When AlFeCo2 in P4/mmm, No. 123 is calculated with PET-OMat-S (machine-learned potential), the formation energy is -0.33 eV per atom. Experiment gives AlFeCo2 (alloy, Pm-3m) a formation enthalpy of -90 kJ/mol (298 K, high-temperature direct synthesis calorimetry). We ran MS2 on IrNi3Si4 in Pm, No. 6 (remark: doubtful: it includes the strain energy of another functional's geometry) and found that its formation energy is -0.40 eV per atom.